## CoNiMn2 (P-6m2)
MACE-MPA-0 (machine-learned potential) results
ΔHf: 0.03 eV/atom

## Cs2CoH4 (I4/mmm)
SevenNet-0 (machine-learned potential) results
ΔHf: -0.08 eV/atom

## Cd3Be2STe4 (Cm)
r²SCAN results
ΔHf: -0.56 eV/atom

## SrIn2O4 (strontium indium oxide) (Ama2)
HSE06 results
ΔHf: -1.87 eV/atom

## FeNi2Ge (Fm-3m)
SevenNet-0 (machine-learned potential) results
ΔHf: -0.18 eV/atom
experimental value: FeNi2Ge (alloy, Pm-3m): formation enthalpy = -103.2 kJ/mol (high-temperature direct reaction calorimetry)

## Ga2AlN2P (Imm2)
r²SCAN results
ΔHf: -0.60 eV/atom

## Ta2MnRu3 (P4/mmm)
PBEsol results
ΔHf: -0.24 eV/atom

## Ga4Al3As7 (C2), C2 order with 62% unlike pairs
PBEsol results
ΔHf: -0.36 eV/atom